At the DFT (PBE) level, NbTaLi₂O₆ (#148) (+1.5% uniaxial strain along [0001]) shows a length of lattice vector a of 5.186 Å, a unit-cell edge length c of 14.06 Å, a D_calc of 5.836 g/cc, an average nearest-neighbour interatomic distance of 2.001 Å, a minimum first-shell coordination distance d_min of Li of 2.009 Å and a distance from lithium to the furthest atom in its first coordination sphere of 2.009 Å.
According to AM05, BiAlO3 (R3m) has a hole effective mass m_h* harmonically averaged over directions of 1.361 m0.
At the DFT (PBEsol) level, a 2D slab of SnSe (on the lattice of GeSe) shows an electron affinity (EA) of 3.2 eV.
According to DFT (PBEsol), BaB₂ZrO₆ (#148) (-2% biaxial strain in the (0001) plane) has a V/N of 13 Å^3/atom. Measurements on unstrained BaB2ZrO6 (R3c) find a volume of 13.07 Å³/atom (diffraction).
At the r2SCAN meta-GGA level, NiIr₂TiSi₄ (#6) shows a density of states N(E) averaged over approximately E_F ± 0.2 eV of 0.506 states/eV per atom.
At the DFT (PBE) level, ZnCuCo4S8 (F-43m) shows a length of lattice vector a of 9.557 Å, a D_calc of 4.726 g/cc and an average nearest-neighbour interatomic distance of 2.266 Å.
At the HSE06 hybrid DFT level, a 2D slab of HfS₂ shows a calculated band gap of 2.1 eV.
According to SevenNet-0+D3(BJ) (machine-learned potential), CuPt-ordered GaAlAs₂ (#160) has a heat of formation of -0.4 eV/atom.
At the DFT (PBE) level, FeLiPO₄ (#82) shows a largest on-site spin moment of 3.500 μB and a ΔE (vs. Pnma phase) of 31.58 meV per atom. In experiments on FeLiPO4 (olivine, Pnma), the ordered moment is 3.93 μB (single crystal, for Fe, 10 K, single-crystal neutron diffraction).
At the DFT-LDA level, TiMoN2 (P-3m1) shows a ⟨v_F⟩ of 3.726 10⁵ m/s.
According to DFT (PBEsol), Ga₂AlLaS₆ (#123) has a V/N of 21 Å^3/atom.
At the DFT (PBE) level, Mo₃WSe₂Te₆ (#156) (+2.4% biaxial strain in the (0001) plane) (remark: doubtful: the gap is so narrow that the bands may be crossed or inverted) shows a calculated band gap of 0.1 eV.